First-principles data

Ca2MgO3 [Immm] was studied in rev-vdW-DF2, where its formation energy equals -3.1 eV per atom.
Sc4Ir2Au [R-3m] was studied in PBEsol, where its average DOS within approximately ±0.2 eV of the Fermi level equals 0.499 states/eV per atom, its Voigt–Reuss–Hill shear modulus equals 48.47 GPa, its E_VRH equals 129.2 GPa, its C11 equals 190.1 GPa, its C12 equals 104.0 GPa and its C13 equals 96.25 GPa.
Within PBEsol, TaMoSi2As2 [P4mm] is found to have a basal-plane ρλ of 17.80 10⁻¹⁶ Ω m², a (ρλ)_c of 21.24 10⁻¹⁶ Ω m², a νH of 0.243, a polycrystalline longitudinal elastic wave velocity vl of 6.120 km/s, an aggregate shear-wave velocity VS of 3.567 km/s and a θD^el of 473.2 K.
RuRhP [F-43m, No. 216] was studied in BLYP, where its incompressibility equals 189 GPa.
Within v2-sregTM, Co2FePb [Fm-3m, No. 225] is found to have an average DOS within approximately ±0.2 eV of the Fermi level of 0.606 states/eV per atom, an average Fermi velocity of 3.246 10⁵ m/s, a spin polarization near the Fermi level of -46.08 % and a maximum local spin moment of 3.046 μ_B.
BaInAl2Ge [Imm2, No. 44] was studied in SevenNet-l3i5 (machine-learned potential) (remark: without LO-TO splitting), where its maximum zone-center phonon frequency (no LO-TO splitting) equals 258 cm-1.
Within PBEsol, Y4InAl2N7 [R3m, No. 160] (remark: without LO-TO splitting) is found to have a maximum zone-center phonon frequency (no LO-TO splitting) of 643 cm-1.
Li2ZrCl6 (lithium zirconium chloride) [R-3, No. 148] was studied in rVV10 (remark: doubtful), where its me* equals 3.29 m_0.
InGaAlN3 [Cm] (-0.8% biaxial strain in the (010) plane) was studied in HSE06, where its theoretical minimum direct band gap equals 2.551 eV.
baddeleyite-type NbNO [P21/c] (+1.5% biaxial strain in the (010) plane) was studied in HSE06, where its theoretical minimum direct band gap equals 3.112 eV, its E_strained − E_unstrained equals 7.057 meV atom⁻¹ and its half-trace of the in-plane stress tensor (compression negative) equals 6.982 GPa. In experiments on NbNO (P21/c), the band gap is 2.1 eV (film).
Sc2ZnAl3 [Pmm2, No. 25] was studied in HSE06, where its theoretical bandgap equals 0.0 eV.
Within r2SCAN, NiSi (nickel monosilicide) [P4/nmm, No. 129] (on the lattice of PdSi) (remark: without LO-TO splitting) is found to have a maximum zone-center phonon frequency (no LO-TO splitting) of 278 cm-1. In the lab, NiSi (Pnma) shows a highest zone-centre phonon of 398 cm⁻¹ (film, Raman scattering at room temperature).
Within PET-OMAD-S (machine-learned potential), 4H-SiC [P63mc] (-1.5% biaxial strain in the (10-10) plane) is found to have an E_strained − E_unstrained of 7.972 meV atom⁻¹ and a half-trace of the in-plane stress tensor (compression negative) of -8.367 GPa.
Within r2SCAN, Mg4TaNbN6 [C2, No. 5] is found to have a mean separation ⟨d⟩ between tantalum and its 6 closest neighbors of 2.104 Å and a mean separation ⟨d⟩ between niobium and its 6 closest neighbors of 2.112 Å.
Within GAM, MgZrNi2 [P4/mmm, No. 123] is found to have a C13 of 67.88 GPa, a C33 of 146.1 GPa, a C44 of 52.96 GPa, a ħω_p (directional average) of 5.046 eV, an intraband plasma energy for polarisation parallel to the basal plane of 4.955 eV and a ħω_p,c of 5.224 eV.
VWS3Se [P3m1] (on the lattice of TaWS3Se) was studied in r²SCAN+rVV10, where its net spin moment equals 0.2 μ_B/atom.